Simulation summary

[a learned potential, harmonic, on a structure that the potential relaxed and DFT didn't] hexagonal strontium carbonate (P6_3/m): lowest Γ-point optical phonon frequency from a machine-learned potential (negative if imaginary) = 48 cm^-1, highest Γ-point phonon frequency without LO-TO splitting (machine-learning potential) = 1561 cm^-1, minimum phonon frequency over cell-doubling q-points with a machine-learned interatomic potential (negative values denote imaginary frequencies) = 21 cm^-1, most negative phonon frequency (MLIP, 0 if no imaginary modes) = 0 cm^-1, phonon ω_max (MLIP) = 1583 cm^-1, average vibrational frequency calculated with a machine-learned force field = 530 cm^-1; vs lab value: SrCO3 (Pnma): highest zone-centre phonon = 1546 cm⁻¹ (298 K, Raman spectroscopy)
[r²SCAN+DMFT at 600 K with a fixed double counting] tetragonal Fe4 Lu1 P2 (P4_2/mnm), double counting: fixed, bands: r2scan, kelvin: 600: magnetic-ion share of the DMFT DOS at the gap edge where that share is smaller (0 if gapless or if a wide band sets the gap) = 0.00 %